DFT results

Within PET-OMAD-S (machine-learned potential), tetragonal Pb$_2$CaSbBr$_2$Cl (P4/mmm, no. 123) is found to have a ΔH$_f$ of -1.0 eV atom⁻¹.
Within DFT-r2SCAN, monoclinic ordered Sc$_{0.25}$In$_{0.25}$Ga$_{0.5}$N (P2/m, no. 10) (+1% [001] uniaxial strain) is found to have a longest N bond length in the first coordination shell of 2.293 Å and an average Poisson strain of -0.269 %.
Within DFT-PBEsol, Ca2AuZn2 (Immm) is found to have a bulk resistivity at room temperature of 18 μΩ-cm.
Within SOGGA, Y2C (P63/mmc) is found to have a DOS near E$_F$ (about ±0.2 eV) of 1.011 states/eV per atom and a ΔE (vs. R$\bar{3}$m phase) of 38.21 meV/atom.
Within DFT-HSE06, rock-salt ZrN (Fm$\bar{3}$m, no. 225) (-0.8% isotropic strain within the (111) plane) is found to have an atomic volume of 12 Å³ per atom. In experiments on unstrained ZrN (Fm-3m), the volume is 11.99 Å³/atom (diffraction).
Within DFT-PBEsol, tetragonal strontium indium selenide (SrIn$_2$Se$_4$) (I422, no. 97) is found to have an electron band mass of 0.20 m_0.
2H β-GaSe (-1.5% [1$\bar{1}$00] uniaxial strain) was studied in r²SCAN+D3(BJ) (remark: without LO-TO splitting), where its highest optical phonon frequency at Γ equals 313 cm-1. Measurements on unstrained GaSe (hexagonal layered (beta), P63/mmc) find a highest zone-centre phonon of 306.4 cm⁻¹ (single crystal, Raman scattering).
Within DFT-r2SCAN, monoclinic ordered K$_2$PdTe$_{0.5}$Se$_{1.5}$ (Cm, no. 8) is found to have an average bond length from Se to its 2 closest atoms of 2.514 Å and an average bond length from Te to its 2 closest atoms of 2.626 Å.